crystal	symmetry	system	theory	result	measured
ScAuGe	P6_3mc	ε_biax = +2% in the (11-20) plane	PBEsol	E_strain 6.764 meV/atom; mean in-plane normal stress in the tension-positive convention 2.884 GPa	-
ordered Hg0.5Zn0.5Ga2S4	C2	at 3 gigapascals	r2SCAN	me* 0.22 m₀	-
MoCoNiSi6	P3m1	-	SevenNet-0 (machine-learned potential)	bulk elastic modulus 174 GPa	-
CrFeNiZn	P4mm	-	optB86b-vdW	formation energy from the elements 0.25 eV atom⁻¹	-
SrZrO3	Pm-3m	at 5 gigapascals	r2SCAN	volume per atom 13.9 Å3/atom	SrZrO3 (Pnma) at ambient pressure: volume = 13.79 Å³/atom (diffraction)
FeCr2O4	Fd-3m	-	PBEsol	calculated band gap Eg 0.00 eV	FeCr2O4 (Fddd): band gap = 2.5 eV (single crystal, 10 K, optical conductivity onset from reflectivity)
MgI2	R-3m	-	GW (G0W0@PBE)	calculated band gap Eg 4.87 eV	-
Ag2ZnSnS4	I-4	-	r2SCAN	formation energy from the elements -0.52 eV atom⁻¹	-